SiO2 (Fd-3m): calculated and measured properties

Density: expt.: 2.2 g/cm³ (β-cristobalite (high), high-temperature phase); 2.21 g/cm³ (β-cristobalite (high cristobalite), high-temperature phase, temperature not clearly stated); 2.229 g/cm³ (high cristobalite (cubic), phase stable at 1470-1723 C); 2.22 g/cm³ (high (β) cristobalite, high-temperature polymorph) | calculated: r²SCAN 1.968 g/cm³; r2SCAN0 2 g/cm³; LDA 1.949 g/cm³; GGA-PBE 1.921 g/cm³; GGA-PBEsol 1.942 g/cm³; HSE 1.97 g/cm³
Formation energy: expt.: -905.49 kJ/mol, or -3.1283 eV/atom (formation enthalpy, β-cristobalite, 298 K); -209.3 kcal/mol, or -3.025 eV/atom (formation enthalpy, β-cristobalite, 298 K); -906 kJ/mol, or -3.13 eV/atom (formation enthalpy, β cristobalite, 298 K); -905.5 kJ/mol, or -3.128 eV/atom (formation enthalpy, high cristobalite, 298 K) | calculated: HSE -2.921 eV/atom; LDA -3.127 eV/atom; r2SCAN0 -3.082 eV/atom; GGA-PBEsol -2.852 eV/atom; SevenNet-0 (machine-learned potential) -2.834 eV/atom; MACE-MPA-0 (machine-learned potential) -2.971 eV/atom; GGA-PBE -2.8 eV/atom; TPSS -2.891 eV/atom; r²SCAN -2.996 eV/atom; SevenNet-l3i5 (machine-learned potential) -2.787 eV/atom; MACE-MPA-0+D3(BJ) (machine-learned potential) -2.962 eV/atom; PBEsol+D3(BJ) -2.737 eV/atom
Volume: expt.: 15.04 Å³/atom (diffraction) | calculated: HSE 16.87 Å³/atom; r2SCAN+D3(BJ) 17.12 Å³/atom; MACE-MPA-0+D3(BJ) (machine-learned potential) 17.17 Å³/atom; LDA 16.87 Å³/atom; r²SCAN 16.9 Å³/atom; rigid-ion Morse (force field) 17.01 Å³/atom; PBEsol+U 17.01 Å³/atom; GGA-PBEsol 17.14 Å³/atom; PET-MAD-S 1.6 (machine-learned potential) 16.89 Å³/atom; PBE+D3(BJ) 17.21 Å³/atom; rev-vdW-DF2 17.3 Å³/atom; PW91 17.63 Å³/atom; GGA-PBE 17.31 Å³/atom; PBE+D2 17.29 Å³/atom
Lattice constant a: expt.: 7.16 Å (beta cristobalite); 7.18 Å (cristobalite, single crystal, cubic); 7.13 Å (high cristobalite, high-temperature cubic phase) | calculated: GGA-PBE 7.461 Å; GGA-PBEsol 7.435 Å; r²SCAN 7.403 Å; LDA 7.385 Å